First-principles data

Q: What does PET-OMat-S (machine-learned potential) give for Ba2MgIrO6 in Fm-3m (external pressure of 10 GPa) (remark: not the ground state)?
A: The volume is 12.7 Å3/atom.

Task: estimate the PET-OMAD-S+D3(BJ) (machine-learned potential) result for Cs5RbBr6 in P2/m (uniaxial strain ∥ [100]: -2.4%, transverse dimensions constant).
Answer: strain energy E_s 2.341 meV/atom and uniaxial tensile stress (negative in compression) -0.932 GPa

Q: What does MACE-MPA-0 (machine-learned potential) give for AgSbTi2O6 in R3 (biaxially strained by -2.25% in the (0001) plane, cell otherwise fixed)?
A: The strain energy E_s is 9.763 meV/atom and the average in-plane stress (tensile positive) is -5.157 GPa.

Task: estimate the rev-vdW-DF2 result for tungsten dioxide in R3m.
Answer: bulk modulus B_0 109 GPa

Q: What does GGA-PBEsol give for CoPtNi2Si4 in Pm (uniaxial strain ε = -1% along [001])?
A: The near-Fermi-level density of states (DOS, window half-width ≈ 0.2 eV) is 0.274 states/eV per atom, the strain energy E_s is 0.750 meV/atom and the uniaxial tensile stress (negative in compression) is -1.849 GPa.

Q: What does GGA-PBEsol give for Sn3P2S3 in P-62m?
A: The volume is 20.8 Å3/atom.

Task: estimate the SevenNet-0 (machine-learned potential) result for Ni4Zn3Si3 in Pm.
Answer: bulk modulus B_0 137 GPa

Q: What does HSE06@PBE give for LaYAl2O6 in R32 (biaxial ε_∥ = -2.4%, (0001) plane)?
A: The calculated E_g^dir is 6.456 eV.

Task: estimate the PET-OMat-S (machine-learned potential) result for Ba2BiTaO6 in R-3.
Answer: volume 16.2 Å3/atom

Q: What does WC give for ferric oxide in R-3c (biaxial ε_∥ = -4.5%, (0001) plane)?
A: The near-Fermi-level density of states (DOS, window half-width ≈ 0.2 eV) is 0.706 states/eV per atom, the spin polarization ratio near the Fermi energy is -98.71 % and the maximum spin magnetic moment on a single atom is 0.897 μB.
When unstrained Fe2O3 (hematite, R-3c) is measured, the ordered moment is 4.9 μB (for Fe, bulk).

Q: What does r²SCAN give for L12 ScPd3?
A: The bulk modulus B_0 is 161 GPa.

Q: What does GGA-PBE give for HfNb7C2N6 in Pmm2 (external pressure of 10 GPa)?
A: The near-Fermi-level density of states (DOS, window half-width ≈ 0.4 eV) is 0.424 states/eV per atom.

Q: What does DFT-LDA give for Sn2GeSi5 in Cmm2 (remark: doubtful: the gap is so narrow that the bands may be inverted)?
A: The CBM effective mass is 0.57 m_e.

Q: What does MACE-MPA-0 (machine-learned potential) give for Ni2CuSn in Fm-3m?
A: The volume is 13.3 Å3/atom.
Experimentally, Ni2CuSn (Fm-3m) has a volume of 13.05 Å³/atom (diffraction).

Q: What does GGA-PBEsol give for HfZr4N5 in I4/m (-0.5% uniaxial strain along [001])?
A: The average lateral strain is 0.072 %.

Task: estimate the r²SCAN result for CrSi2 in P6422 (+2.4% uniaxial strain along [0001]).
Answer: CBM effective mass 0.88 m_e
In experiments on unstrained CrSi2 (C40, P6222), the electron mass is 7 m_e (density-of-states, approximate).